DFT results

chalcopyrite silver gallium sulfide in No. 122, biaxially strained by -4.5% in the (001) plane; GGA-PBEsol; average volume per atom 20.3 Å³ per atom; vs experiment: unstrained AgGaS2 (I-42d): volume = 21.15 Å³/atom (diffraction)
YZr₃ in No. 187; r²SCAN; average volume per atom 25.4 Å³ per atom
SrSnAs in No. 11; vdW-DF2; average volume per atom 32.8 Å³ per atom
NbS2 in C2/m; r2SCAN+D3(BJ); average volume per atom 19.3 Å³ per atom
cubic gallium arsenide, +3% [001] uniaxial strain; GFN1-xTB (tight binding); average volume per atom 24.3 Å³ per atom; vs experiment: unstrained GaAs (F-43m): volume = 22.59 Å³/atom (diffraction)
K₂PdO₂ in No. 71; PET-OMAD-S (machine-learned potential); average volume per atom 15.9 Å³ per atom
orthorhombic perovskite lanthanum yttrium oxide, under 6 GPa pressure; r²SCAN; average volume per atom 14.7 Å³ per atom
Nb₂PtNi in No. 139; GGA-PBEsol; average volume per atom 14.9 Å³ per atom
zirconium disulfide in No. 11; GGA-PBEsol; average volume per atom 19.6 Å³ per atom
WPtRh in No. 129; GGA-PBEsol; average volume per atom 14.8 Å³ per atom
niobium monoboride in No. 11; HSE; average volume per atom 11.3 Å³ per atom; vs experiment: NbB (Cmcm): volume = 11.39 Å³/atom (diffraction)
Li₃Nb₃Fe₂OsSn₃ in No. 44; mBEEF; average volume per atom 14.5 Å³ per atom
Al₃PAs₂ in No. 186, -3% [11̄00] uniaxial strain; GGA-PBEsol; average volume per atom 21.7 Å³ per atom
Ca5Mg3Si4 in P-43m; PET-OMAD-S (machine-learned potential); average volume per atom 26.2 Å³ per atom
Sn₃Ge₄C in No. 156, +1% [0001] uniaxial strain; r²SCAN; average volume per atom 24.2 Å³ per atom
ordered ZnS₀.₆Te₀.₄ in No. 5, +3% [010] uniaxial strain; r²SCAN; average volume per atom 23.0 Å³ per atom
CsAgBr₂ in No. 166; PBEsol+D3(BJ); average volume per atom 30.3 Å³ per atom; vs experiment: CsAgBr2 (Cmcm): volume = 33.86 Å³/atom (diffraction)
Y3CoAl3Sn2 in P-62m; MACE-MPA-0 (machine-learned potential); average volume per atom 21.5 Å³ per atom
ordered Si₀.₅Ge₀.₅S₂ in No. 88; r2SCAN+D3(BJ); average volume per atom 21.5 Å³ per atom
ZrZnInAl in No. 47; PET-MAD-S 1.6 (machine-learned potential); average volume per atom 18.4 Å³ per atom
MgCd₂S₂Se in No. 44, under 2 GPa pressure; r2SCAN-L; average volume per atom 24.8 Å³ per atom
NiAu2Zn in I-4m2; GGA-PBEsol; average volume per atom 14.5 Å³ per atom
In₂B₆N₅P₃ in No. 156; HSE; average volume per atom 10.3 Å³ per atom
Mo₂Ag₂Cu in No. 107, under 8 GPa pressure; HSE12s+SOC; average volume per atom 14.6 Å³ per atom
KIrS₂ in No. 166; GGA-PBEsol; average volume per atom 23.5 Å³ per atom
Na2La2Se3S in Cm; mBEEF; average volume per atom 27.6 Å³ per atom
molybdenum dinitride in No. 187; B1WC; average volume per atom 9.2 Å³ per atom
Fe₃Pt₂Ni in No. 123; PET-OMat-S (machine-learned potential); average volume per atom 13.1 Å³ per atom
strontium triarsenide in No. 12; GGA-PBEsol; average volume per atom 24.2 Å³ per atom
zincblende gallium nitride, under 12 GPa pressure; DFT-LDA; average volume per atom 10.5 Å³ per atom; vs experiment: GaN (P63mc) at ambient pressure: volume = 11.52 Å³/atom (diffraction)
Ta₅Re in No. 123; MS-PBEl; average volume per atom 17.1 Å³ per atom
2H-BaNiO3 in P63/mmc, -3% uniaxial strain along [0001]; HISS+SOC; average volume per atom 12.7 Å³ per atom; vs experiment: unstrained BaNiO3 (P63/mmc): volume = 13.20 Å³/atom (diffraction)